With PBEsol ΔSCF, scaled to measurement, we obtain for Ba2CaH2O4Zr [P4/mbm] an est. first 4f-to-5d transition energy of Ce(III) in absorption of 1.40 eV.
Calculations on Al2Ca3Hf2O12Si [I4_1/acd] with PBEsol ΔSCF, scaled to measurement yield an est. first 4f-to-5d transition energy of Ce(III) in absorption of 2.94 eV.
Calculations on AlBr6La [P-1] with PBEsol ΔSCF, scaled to measurement yield an est. first 4f-to-5d transition energy of Ce(III) in absorption of 3.60 eV.
With r²SCAN+U ΔSCF, scaled to measurement, we obtain for BeLaMgN4P [P1] an est. first 4f-to-5d transition energy of Ce(III) in absorption of 2.17 eV.